Simulation summary

[PBEsol] Zr2Zn3Al2Sn (space group #22) (remark: doubtful): mixing enthalpy with respect to Pmmm Zr2Zn3Al3 and Pmmm Zr2Zn3Sn3 = -23.93 meV per atom
[DD-r2SCANH] M-YTaO4 (space group #15), Re atom occupying a Ta lattice site (ReTa), 1 in 4: calculated widest band gap in the vicinity of the Fermi level = 3.352 eV, calculated occupied-unoccupied gap = 3.352 eV, total magnetization of the cell = 2 μB, largest local spin magnetic moment μ_spin = 1.035 μB; vs measured: undoped YTaO4 (C2/c): band gap = 5.0 eV (transmittance)
[PBEsol] Nb2CN (space group P3m1): calculated energy band gap = 0.00 eV
[LDA] CaMg5Y4 (space group #123), (101) surface, 11.1 Å film (remark: doubtful: it includes the strain energy of another functional's geometry): surface formation energy = 1.16 J/m^2